r²SCAN+rVV10 gives Ni1 Se1 (P6₃/m) an average volume per atom of 20.9 Å^3/atom. Experiment gives Ni1 Se1 (P63/mmc) a volume of 15.55 Å³/atom (diffraction).
r2SCAN meta-GGA predicts that the (010) surface of IrB (Pnma) (7.6 Å film) (remark: doubtful: it includes the strain energy of another functional's geometry) has a surface energy σ of 2.20 J m⁻².